Calculated properties

AuBe5-type ZrNi5 (F-43m) by LAK => m_spin(Zr) 0.22 μ_B, m_spin(Ni) 0.98 μ_B
pyrite iron disulphide by r²SCANh => total (electronic + ionic) dielectric constant 12.4; vs lab value: static permittivity = 24.11
half-Heusler MnPtSn by r2SCAN => formation energy -0.55 eV/atom
YAu3 (Pmmn) by r2SCAN => formation energy -0.76 eV/atom
lithium orthomolybdate (R-3) by MS2 => volume 13.4 Å^3/atom; vs lab value: volume = 13.49 Å³/atom (150 K, diffraction)
UB2 (P6/mmm) by optB88-vdW => m_spin(U) 0.00 μ_B
khatyrkite (copper dialuminide) by r²SCAN+rVV10 => formation energy -0.15 eV/atom; vs lab value: formation enthalpy = -40.2 kJ/mol (θ)
Be3Mn4Si3O12S (P-43n) by LAK => formation energy -2.65 eV/atom
Sm2Mn3Sb4S12 (C2/m) by vdW-DF-cx (remark: 4f levels left out) => calculated smallest valence-to-conduction band separation at the same k-point 0.83 eV; vs lab value: optical gap = 1.5 eV
K2Mn(SO4)2·2H2O (P-1), on the r2SCAN+U structure by PBEsol with ACBN0's U's => calculated band gap 5.27 eV
trinickel boride (Pnma) by r²SCANh => formation energy -0.20 eV/atom; vs lab value: formation enthalpy = -88.9 kJ/mol (orthorhombic, 298 K)
spherocobaltite (cobaltous carbonate) by rev-vdW-DF2 (remark: in its own antiferromagnetic order) => total magnetic moment per atom 0.00 μB per atom